Simulation summary

At the r2SCAN+U ΔSCF, scaled to measurement level, B2Ba2ClO6Y [No. 11] shows an estimated E_abs (Ce³⁺, lowest 4f→5d) of 3.30 eV. At the PBEsol ΔSCF, scaled to measurement level, Ca2ZrO4 [Pbam] shows an estimated E_abs (Ce³⁺, lowest 4f→5d) of 2.81 eV. At the r2SCAN+U ΔSCF, scaled to measurement level, Gd2Si2O7 [P21/c] shows an estimated E_abs (Ce³⁺, lowest 4f→5d) of 3.46 eV. According to r2SCAN+U ΔSCF, scaled to measurement, BLiS3Sr [No. 62] has an estimated E_abs (Ce³⁺, lowest 4f→5d) of 2.89 eV. At the r2SCAN+U ΔSCF, scaled to measurement level, La3AcO4Cl4 [Pmm2] shows an estimated E_abs (Ce³⁺, lowest 4f→5d) of 3.89 eV. According to r2SCAN+U ΔSCF, scaled to measurement, KLaSiO4 [Pnma] has an estimated E_abs (Ce³⁺, lowest 4f→5d) of 3.41 eV. At the r2SCAN+U ΔSCF, scaled to measurement level, elpasolite Br6Cs2GdNa shows an estimated E_abs (Ce³⁺, lowest 4f→5d) of 3.46 eV. According to r2SCAN+U ΔSCF, scaled to measurement, La2O7Sc2Sr [No. 139] has an estimated E_abs (Ce³⁺, lowest 4f→5d) of 3.57 eV. According to r2SCAN+U ΔSCF, scaled to measurement, BaO4S [No. 62] has an estimated E_abs (Ce³⁺, lowest 4f→5d) of 4.58 eV. At the PBEsol ΔSCF, scaled to measurement level, Al5La3O12 garnet shows an estimated E_abs (Ce³⁺, lowest 4f→5d) of 2.30 eV. At the PBEsol ΔSCF, scaled to measurement level, Ca4F5N [No. 71] shows an estimated E_abs (Ce³⁺, lowest 4f→5d) of 2.67 eV. At the r2SCAN+U ΔSCF, scaled to measurement level, LaCuOS [P4/nmm] shows an estimated E_abs (Ce³⁺, lowest 4f→5d) of 2.80 eV. At the PBEsol ΔSCF, scaled to measurement level, aragonite-type CO3Sr shows an estimated E_abs (Ce³⁺, lowest 4f→5d) of 3.67 eV. According to r2SCAN+U ΔSCF, scaled to measurement, YAM (Al2O9Y4) has an estimated E_abs (Ce³⁺, lowest 4f→5d) of 3.15 eV. According to r2SCAN+U ΔSCF, scaled to measurement, BIN2Sr2 [No. 11] has an estimated E_abs (Ce³⁺, lowest 4f→5d) of 2.76 eV. At the r2SCAN+U ΔSCF, scaled to measurement level, GdI6KRb2 [No. 5] shows an estimated E_abs (Ce³⁺, lowest 4f→5d) of 3.24 eV. At the PBEsol ΔSCF, scaled to measurement level, BaS4SiSr [No. 11] shows an estimated E_abs (Ce³⁺, lowest 4f→5d) of 3.20 eV. According to r2SCAN+U ΔSCF, scaled to measurement, AlLa3O6 [No. 36] has an estimated E_abs (Ce³⁺, lowest 4f→5d) of 3.05 eV. At the r2SCAN+U ΔSCF, scaled to measurement level, BaGdCl5 [C2/c] shows an estimated E_abs (Ce³⁺, lowest 4f→5d) of 3.56 eV. At the r2SCAN+U ΔSCF, scaled to measurement level, elpasolite Cl6Cs2LiY [No. 225] shows an estimated E_abs (Ce³⁺, lowest 4f→5d) of 3.60 eV. According to r2SCAN+U ΔSCF, scaled to measurement, Ca3Ga2O12Si3 garnet has an estimated E_abs (Ce³⁺, lowest 4f→5d) of 2.77 eV. At the PBEsol ΔSCF, scaled to measurement level, SrAl2Se4 [Cccm] shows an estimated E_abs (Ce³⁺, lowest 4f→5d) of 3.24 eV. At the r2SCAN+U ΔSCF, scaled to measurement level, B2BaGa2O7 [No. 63] shows an estimated E_abs (Ce³⁺, lowest 4f→5d) of 4.30 eV. At the r2SCAN+U ΔSCF, scaled to measurement level, Al2BaSe4 [No. 66] shows an estimated E_abs (Ce³⁺, lowest 4f→5d) of 3.12 eV. According to PBEsol ΔSCF, scaled to measurement, GdNaS2 [No. 166] has an estimated E_abs (Ce³⁺, lowest 4f→5d) of 2.63 eV. According to PBEsol ΔSCF, scaled to measurement, CF2GdKO3 [No. 70] has an estimated E_abs (Ce³⁺, lowest 4f→5d) of 3.83 eV. According to r2SCAN+U ΔSCF, scaled to measurement, LaB3O6 [C2/c] has an estimated E_abs (Ce³⁺, lowest 4f→5d) of 4.64 eV. At the r2SCAN+U ΔSCF, scaled to measurement level, Cl4GdNa [No. 2] shows an estimated E_abs (Ce³⁺, lowest 4f→5d) of 3.70 eV. According to r2SCAN+U ΔSCF, scaled to measurement, Al2As4Sr3 [No. 15] has an estimated E_abs (Ce³⁺, lowest 4f→5d) of 2.09 eV. According to r2SCAN+U ΔSCF, scaled to measurement, xenotime O4PY has an estimated E_abs (Ce³⁺, lowest 4f→5d) of 3.91 eV. According to PBEsol ΔSCF, scaled to measurement, GdI6K2Tl [No. 14] has an estimated E_abs (Ce³⁺, lowest 4f→5d) of 3.36 eV. According to PBEsol ΔSCF, scaled to measurement, cuspidine-type Ga2Gd4O9 has an estimated E_abs (Ce³⁺, lowest 4f→5d) of 3.23 eV.